{"compound": "orthorhombic ordered Cs2AuP0.5As0.5", "space_group": "Amm2", "method": "GGA-PBEsol", "polycrystalline transverse sound velocity [km/s]": 0.992, "Debye temperature derived from elastic moduli [K]": 102.3}
{"compound": "KTe", "space_group": "Pbam", "method": "GGA-PBEsol", "remark": "without LO-TO splitting", "highest Γ-point phonon frequency [cm^-1]": 148}
{"compound": "L12-ordered Au3Cu", "system": "-3% strain applied along the [111] axis", "method": "HSE", "volume [Å³/atom]": 16.2, "experiment": "unstrained Au3Cu (Pm-3m): volume = 15.58 Å³/atom (diffraction)"}
{"compound": "orthorhombic Cu2ZnSiSe2Te2", "space_group": "Fmm2", "system": "-2% strain applied along the [001] axis", "method": "LDA+U", "elastic strain energy [meV atom⁻¹]": 1.424, "axial stress under uniaxial loading (tensile positive) [GPa]": -0.966}
{"compound": "trigonal Ni2Ga2Sn", "space_group": "P-3m1", "method": "r²SCAN", "volume [Å³/atom]": 15.2}
{"compound": "cubic Cd3In", "space_group": "Pm-3m", "method": "HSEsol", "calculated energy band gap [eV]": 0.00}
{"compound": "monoclinic CaO2", "space_group": "C2/c", "system": "ε_biax = -4.5% in the (001) plane, all other strains zero", "method": "r²SCAN", "mean nearest-neighbor separation [angstrom]": 1.766, "smallest first-neighbour distance of calcium [angstrom]": 2.330, "largest Ca–ligand distance in the first coordination shell [angstrom]": 2.356}
{"compound": "rutile GeO2", "space_group": "P42/mnm", "system": "+0.8% strain applied along the [110] axis", "method": "r²SCAN", "elastic strain energy [meV atom⁻¹]": 0.722, "axial stress under uniaxial loading (tensile positive) [GPa]": 3.617}
{"compound": "hexagonal AgAuAl2O4", "space_group": "P-6m2", "method": "GGA-PBEsol", "lowest optical-branch frequency at the BZ center (negative for an imaginary mode) [cm^-1]": 59.84, "average high-frequency dielectric constant": 7.355, "isotropic average of the lattice thermal conductivity tensor at 300 K [W/(m K)]": 35.70, "κ_lat ⊥ c at 300 K [W/(m K)]": 41.42, "c-axis component of the lattice thermal conductivity tensor at 300 K [W/(m K)]": 24.27, "isotopically pure lattice thermal conductivity κ_pure at 300 K, averaged over x, y and z [W/(m K)]": 35.96}
{"compound": "tetragonal TaSn2", "space_group": "I4/mcm", "method": "TPSS", "volume [Å³/atom]": 22.2, "experiment": "TaSn2 (Fddd): volume = 22.04 Å³/atom (diffraction)"}
{"compound": "orthorhombic Rb4HI2Cl", "space_group": "Cmmm", "method": "r²SCAN", "maximum zone-centre vibrational frequency of the computational cell [cm^-1]": 580.2}
{"compound": "tetragonal Mg2AuAg", "space_group": "P4/mmm", "method": "mBEEF", "density of states N(E) averaged over approximately EF ± 0.2 eV [states/eV per atom]": 0.263, "avg. Fermi velocity vF [10⁵ m/s]": 12.48}
{"compound": "orthorhombic Pt2B", "space_group": "Pnnm", "method": "GGA-PBEsol", "remark": "without LO-TO splitting", "highest Γ-point phonon frequency [cm^-1]": 604}
{"compound": "MnAg8", "space_group": "I4/mmm", "method": "r²SCAN", "remark": "not the ground state", "calculated energy band gap [eV]": 0.00}
{"compound": "orthorhombic GeClBr", "space_group": "Pnma", "method": "r²SCAN", "calculated direct band gap [eV]": 3.117}
{"compound": "Zn5SSe3Te", "space_group": "R3m", "method": "r²SCAN", "remark": "without LO-TO splitting", "highest Γ-point phonon frequency [cm^-1]": 319}
{"compound": "TaNbW6", "space_group": "P4/mmm", "method": "HSE", "remark": "doubtful: it includes the strain energy of another functional's geometry", "heat of formation [eV atom⁻¹]": -0.08}
{"compound": "KAlO2", "space_group": "Pna21", "system": "on the lattice of AgAlO2", "method": "LDA", "calculated direct band gap [eV]": 4.337}
{"compound": "scheelite-type CaWO4", "method": "PET-OMAD-S (machine-learned potential)", "bulk modulus B0 [GPa]": 81, "experiment": "bulk modulus = 76.5 GPa (scheelite, single crystal, 298 K, adiabatic)"}
{"compound": "orthorhombic Li2SrGeSe2S2", "space_group": "Fmm2", "method": "HSE", "calculated energy band gap [eV]": 2.75}
{"compound": "tetragonal V3Si2", "space_group": "P4/mbm", "method": "GGA-PBEsol", "heat of formation [eV atom⁻¹]": -0.55}
{"compound": "ZnSeSC2O6F6", "space_group": "R3", "method": "r2SCAN+D3(BJ)", "volume [Å³/atom]": 13.3}
{"compound": "tetragonal ZrNbFe2", "space_group": "P4/mmm", "method": "PET-OMat-S (machine-learned potential)", "bulk modulus B0 [GPa]": 161}
{"compound": "monoclinic AuSbO4", "space_group": "C2/c", "method": "r²SCAN", "remark": "doubtful: two programs disagree under PBEsol", "mean linear expansion coefficient α at 300 K [ppm/K]": 5.996}